First-principles data

HSE12s gives neutral V_{Sc} (next to 2 B, 2 Br and 2 Cl) in monoclinic BBrCl4Sc4 in C2/m, monoclinic (30-atom host supercell) a density of states within about 0.4 eV of the Fermi level of 0.221 states/eV per atom.
r2SCAN predicts that orthorhombic NbPd2 in Immm, orthorhombic has a formation energy of -0.44 eV/atom.
r2SCAN predicts that a (10-10) slab of trigonal LaPd2Sb2Zr in P-3m1, trigonal (thickness t = 7.9 Å) has a surface energy of 1.16 J/m2.
HSE06 gives double perovskite CoLa2O6Pt a largest spin moment on one atom of 2.607 μB. As measured, it has an ordered moment of 2.8 μB (monoclinic double perovskite, for Co, 12 K, neutron powder diffraction).